DFT results

formula  space group  case  method  hole eff. mass (directional harmonic avg.) [m0]  G_VRH [GPa]  Hill Young's modulus E_H [GPa]  stiffness matrix element C11 [GPa]  stiffness matrix element C12 [GPa]  experiment
Ca-Mg-Bi compound CaMg2Bi2  P-3m1  2 GPa  GGA-PBEsol  0.117  26.19  66.10  82.89  33.44  CaMg2Bi2 (P-3m1) at ambient pressure: hole mass 0.46 m_e (single crystal, density-of-states mass from room-temperature Seebeck and Hall data)